LDA predicts that AlBN2 (P3m1) has a calculated smallest direct gap of 4.995 eV. PBEsol predicts that La2RuAlO6 (P4/mmm) (remark: doubtful) has a spin polarisation near the Fermi level of -7.07 % and a largest spin moment on one atom of 0.206 μB. PBE predicts that Sn₆Mn₆Mg (P6/mmm, no. 191) has a density of states within about 0.4 eV of the Fermi level of 0.601 states/eV per atom, a spin polarisation near the Fermi level of -29.58 % and a largest spin moment on one atom of 2.451 μB. As measured, Sn6Mn6Mg (P6/mmm) has an ordered moment of 2.32 μB (powder, for Mn, 2 K, neutron diffraction). PBE predicts that Ga2AlPAs2 (I-4m2) (+2% biaxial strain in the (001) plane) (remark: doubtful) has a mean electronic relative permittivity of 12.07 and a long-wavelength refractive index (mean over directions) of 3.474.